Computed values

Calculations on monoclinic ordered Hg0.6Zn0.4Se0.2Te0.1S0.7 (space group Pm) (at the lattice parameters of Cd6Zn4Se2TeS7) with HSE06 yield a calculated minimum direct band gap of 0.251 eV.
Calculations on rhombohedral InF3 (indium(III) fluoride) (space group R-3c) with MS2 yield a calculated minimum direct band gap of 4.665 eV. In the lab, InF3 (R-3c) shows a band gap of 8.2 eV.
With HSE06, we obtain for orthorhombic ordered Mg0.4Zn0.6S (space group Imm2) a calculated minimum direct band gap of 3.674 eV.
Calculations on orthorhombic Ti3SnO8 (space group Immm) with DD-RSH-CAM yield a calculated minimum direct band gap of 4.344 eV.
With PBE0, we obtain for InGaB4As6 (space group Cm) a calculated minimum direct band gap of 1.817 eV.
Calculations on hexagonal Mg2Sc2O5 (space group P63/mmc) with HSE06 yield a calculated minimum direct band gap of 5.214 eV.
Calculations on monoclinic Si2H2Cl4 (space group P21/c) (under uniaxial strain of +0.5% in the [001] direction) with HSE06 yield a calculated minimum direct band gap of 5.796 eV.
With r2SCAN, we obtain for Lu2Si2O7 (space group C2/m) (+3.38% shear strain between [001] and [010]) a calculated minimum direct band gap of 5.300 eV. In the lab, unstrained Lu2Si2O7 (C2/m) shows an optical gap of 7.15 eV (10 K, exciton peak in synchrotron VUV luminescence excitation).
With PBEsol, we obtain for tetragonal Pb3ZnS4 (space group P4/mmm) (remark: doubtful: the gap is so narrow that the bands may be crossed or inverted) a calculated minimum direct band gap of 0.079 eV.
Calculations on orthorhombic ordered Cu2CaSi0.5Ge0.5S4 (space group Amm2) with HSE06 yield a calculated minimum direct band gap of 2.655 eV.
With HSE06, we obtain for orthorhombic In4Se3 (tetraindium triselenide) (space group Pnnm) (+1.8% [010]/[001] shear strain) a calculated minimum direct band gap of 0.742 eV, an E(ε) − E(0) of 0.623 meV per atom and a shearing stress (τ) of 0.383 GPa. In the lab, unstrained In4Se3 (Pnnm) shows a band gap of 0.65 eV.
Calculations on triclinic YCuW2O8 (space group P-1) with evGW0@r2SCAN yield a calculated minimum direct band gap of 3.125 eV.
Calculations on monoclinic ordered Sn1.5SiGe0.5N4 (space group Cm) (at 10 GPa) with DD-r2SCANH yield a calculated minimum direct band gap of 3.109 eV.
Calculations on Ag2CeN2 (space group P-3m1) (+2.4% biaxial strain in the (0001) plane, other dimensions held) with HSE06 (remark: doubtful) yield a calculated minimum direct band gap of 0.952 eV.
Calculations on rhombohedral BaSnO3 (barium tin oxide) (space group R-3) (at 10 GPa) with HSE06 yield a calculated minimum direct band gap of 5.238 eV. When BaSnO3 (cubic perovskite, Pm-3m) at ambient pressure is measured, the smallest direct gap is 3.57 eV (single crystal, 300 K, STEM-EELS).
Calculations on C10H10Cl4N2Zn (space group P21/c) with CAM-B3LYP yield a calculated minimum direct band gap of 6.373 eV.
Calculations on orthorhombic TiO3 (space group Cmcm) with HSE06+D3(BJ) yield a calculated minimum direct band gap of 4.056 eV.
With r2SCAN+D4, we obtain for Li3AgAl4O8 (space group R-3m) a calculated minimum direct band gap of 4.499 eV.
Calculations on C2H4FNS (space group P-1) (at 3 GPa) with PBEsol+D3(BJ) (remark: doubtful: the k-points may have missed a band edge, or a crossing of bands) yield a calculated minimum direct band gap of 2.868 eV.
Calculations on cubic Ti4Co3IrAs4 (space group P-43m) with evGW0@r2SCAN yield a calculated minimum direct band gap of 1.740 eV and a median photon energy of the optical transitions of 4.197 eV.
Calculations on Ca2BiTlS5 (space group Cmc21) (at 6 GPa) with r2SCAN yield a calculated minimum direct band gap of 1.076 eV.
Calculations on orthorhombic ordered BeZnS0.5Te1.5 (space group Pmm2) (at 1.5 GPa) with r2SCAN yield a calculated minimum direct band gap of 1.950 eV.
Calculations on CH7In3O (space group P-1) with HSE06+D3(BJ) yield a calculated minimum direct band gap of 2.361 eV.
With HSE06, we obtain for rhombohedral Cs3K2AuBi2 (space group R-3m) (+1.8% [0001]/[11-20] shear strain) a calculated minimum direct band gap of 1.362 eV.